Computed values

formula, space group, system, observed, theory, remark, result
SrSc2S2Se2, Cccm, -, -, vdW-DF3-opt1, -, formation energy -1.84 eV/atom
Zr2TiAuN, P4/mmm, -, -, DFT-HSE06, -, density of states within about 0.2 eV of the Fermi level 0.253 states/eV per atom; spin polarisation near the Fermi level -2.15 %; largest spin moment on one atom 0.638 μB
Ba2P, Fm-3m, -, -, HISS+SOC, -, volume 37.4 Å³/atom
MoZnB4, Immm, -, -, PET-OMat-S (machine-learned potential), -, shear modulus (Hill average) 121.9 GPa; Young's modulus (Hill average) 311.7 GPa; Poisson's ratio (Hill average) 0.278; longitudinal speed of sound in a polycrystal 7.900 km/s; transverse speed of sound in a polycrystal 4.378 km/s; elastic Debye temperature 700.6 K
TiNH, F-43m, +1.5% shear strain between [001] and [110], -, DFT-r2SCAN, -, energy relative to the unstrained cell -0.396 meV/atom; shear stress -0.144 GPa
pyrite-type RuS2, Pa-3, -, -, DFT-PBEsol, -, bulk modulus 197 GPa
γ'-MoC, P63/mmc, -, -, PET-OMat-S (machine-learned potential), -, lowest optical phonon at the zone centre (negative if imaginary) 121.7 cm⁻¹
Mg2AgGaSe4, I-42m, sheared by +2.25% between the [100] and [001] axes, -, DFT-r2SCAN, without LO-TO splitting, highest zone-center phonon 282 cm-1
Y4GaN5, Immm, fixed Sc4GaN5 cell, -, DFT-HSE06, without LO-TO splitting, highest zone-center phonon 783 cm-1
Al3InN2PAs, Cm, -, -, DFT-r2SCAN, -, volume 16.6 Å³/atom
In3P2As, Pmn21, -, -, PET-OMAD-S (machine-learned potential), -, shear modulus (Hill average) 29.22 GPa; Young's modulus (Hill average) 75.63 GPa; Poisson's ratio (Hill average) 0.294; Vickers hardness (empirical estimate) 4.413 GPa; longitudinal speed of sound in a polycrystal 4.448 km/s; transverse speed of sound in a polycrystal 2.403 km/s
Sc3ZrSn2, P-4m2, -, -, SCAN, -, density of states within about 0.2 eV of the Fermi level 0.774 states/eV per atom
YPt6B2, P6/mmm, -, -, SevenNet-0 (machine-learned potential), -, volume 16.9 Å³/atom
Zr6GaSb, Pm-3, -, -, DFT-r2SCAN, -, density 7.125 g/cm³; mean distance to the nearest neighbour 2.821 Å; lattice constant a 5.563 Å; mean distance from the Zr site to its 14 nearest neighbours 3.233 Å
ordered BeHgSe0.5S1.5, Pm, -, -, optPBE-vdW, -, bulk modulus 63 GPa
ordered In0.5Al0.5P0.25Sb0.75, P-4m2, -, -, WC, -, calculated band gap 0.33 eV
Mo4W5, P-3m1, sheared by +4.5% between the [1-100] and [0001] axes, -, TM, doubtful, energy relative to the unstrained cell 15.51 meV/atom
SrMg3La2, P4/mmm, -, -, DFT-PBEsol, -, density of states within about 0.2 eV of the Fermi level 0.911 states/eV per atom; shear modulus (Hill average) 18.37 GPa; Young's modulus (Hill average) 45.75 GPa; elastic constant C11 40.39 GPa; elastic constant C12 26.51 GPa; elastic constant C13 23.52 GPa
RhPSe, P213, -, -, DFT (LDA), without LO-TO splitting, highest zone-center phonon 398 cm-1
CuAlCl4, I-4, -, "CuAlCl4 (Pna21): volume = 25.06 Å³/atom (293 K, diffraction)", DFT (LDA), -, volume 21.6 Å³/atom
CaZrF6, R-3, -, -, Hartree-Fock, -, calculated band gap 18.51 eV
ordered Hg0.25Cd0.75Se0.25Te0.75, P3m1, -, -, DFT-r2SCAN, -, lowest optical phonon at the zone centre (negative if imaginary) 19.69 cm⁻¹
ordered Cd0.2Zn0.8S0.4Te0.6, R3m, (10-10)-plane biaxial strain: +0.8%, -, Stillinger-Weber (force field), without LO-TO splitting, highest zone-center phonon 413 cm-1
Ge4Sn2S4TeSe, Cm, (001)-plane biaxial strain: -1%, -, DFT-r2SCAN, doubtful: it relaxed to a cell whose proportions differ from the given one's by over 8%; without LO-TO splitting, highest zone-center phonon 266 cm-1